Calculated properties

Ba2Zn2AsSbF2 (P4mm) | MGGAC | hole mass (harmonic mean over directions): 0.396 m_e
La₂STeH₂ (P3̄m1), +3% uniaxial strain along [1-100], other dimensions held | PBEsol+D3(BJ) (remark: doubtful) | hole mass (harmonic mean over directions): 0.626 m_e
carbon dioxide (P4₂/mnm), at 4 GPa | mBEEF (remark: doubtful) | hole mass (harmonic mean over directions): 2.366 m_e
Al4TeSeS2 (P1) | r2SCAN+D3(BJ) | hole mass (harmonic mean over directions): 0.699 m_e
wurtzite cadmium sulfide, +1% uniaxial strain along [1-100], other dimensions held | PBEsol+D3(BJ) | hole mass (harmonic mean over directions): 0.307 m_e [expt.: unstrained CdS (wurtzite, P63mc): hole mass = 0.8 m_e]
LaPtSbO₆ (P3̄1m) | r2SCAN | hole mass (harmonic mean over directions): 2.525 m_e | energy relative to the P312 order: 52.27 meV/atom
CaLaCuS₃ (Cmcm) | PBEsol | hole mass (harmonic mean over directions): 0.782 m_e
K₅H₄Br (R3̄m) | WC (remark: doubtful) | hole mass (harmonic mean over directions): 1.694 m_e
GeSn₂Zn₃O₆ (P4mm) | LDA (remark: doubtful) | hole mass (harmonic mean over directions): 0.840 m_e
silicon disulfide (P6₃22) | r2SCAN | hole mass (harmonic mean over directions): 0.829 m_e
zirconium trisulfide (Cmcm), at 1.5 GPa | LDA | hole mass (harmonic mean over directions): 1.205 m_e [expt.: ZrS3 (P21/m) at ambient pressure: hole mass = 0.87 m_e (along b, nano-ARPES)]
ordered In₀.₂Al₀.₈P₀.₈As₀.₂ (I4̄) | r2SCAN | hole mass (harmonic mean over directions): 0.323 m_e | shear modulus (Hill average): 46.94 GPa | Young's modulus (Hill average): 118.6 GPa | elastic constant C11: 136.2 GPa | elastic constant C12: 51.59 GPa
gallium dibromide (C2/m) | LAK | hole mass (harmonic mean over directions): 1.026 m_e | median energy of the optical transitions: 7.500 eV
AuAlGeSe4 (I-4) | LDA | hole mass (harmonic mean over directions): 0.194 m_e | shear modulus (Hill average): 19.19 GPa | Young's modulus (Hill average): 50.65 GPa | elastic constant C11: 61.26 GPa | elastic constant C12: 35.92 GPa
Cd₃Mg₃S₂Te₄ (Pm) | LDA | hole mass (harmonic mean over directions): 0.315 m_e
Ta₂Se₅ (Pmmn), -3% biaxial strain in the (001) plane | GLLB-SC (remark: doubtful) | hole mass (harmonic mean over directions): 0.599 m_e